Computed values

GeSi7 in P-4m2 by LDA => atomic volume 19.9 Å^3/atom
cadmium thiogallate (Ga2CdS4) by PET-MAD-S 1.6+D3(BJ) (machine-learned potential) => atomic volume 22.3 Å^3/atom; vs experiment: volume 22.37 Å³/atom (diffraction)
zinc-blende ZnS in F-43m, under uniaxial strain of +0.5% in the [111] direction by PBE+D3(BJ) => atomic volume 19.5 Å^3/atom; vs experiment: unstrained ZnS (F-43m): volume 19.84 Å³/atom (diffraction)
C in Fd-3m, under uniaxial strain of -0.8% in the [001] direction by PBE+D2 => atomic volume 5.6 Å^3/atom; vs experiment: unstrained C (Fd-3m): volume 5.67 Å³/atom (323 K, diffraction)
HfZrC2 in P-6m2 by PET-OMAD-S (machine-learned potential) => atomic volume 14.9 Å^3/atom
TaZrN2 in P-6m2 by PET-OMat-S (machine-learned potential) => atomic volume 11.3 Å^3/atom
δ-TiH2, (001) in-plane biaxial strain of -1.5% by PBEsol => atomic volume 7.0 Å^3/atom; vs experiment: unstrained TiH2 (Fm-3m): volume 7.25 Å³/atom (diffraction)
alpha-NiS by LDA => atomic volume 12.5 Å^3/atom; vs experiment: volume 13.60 Å³/atom (diffraction)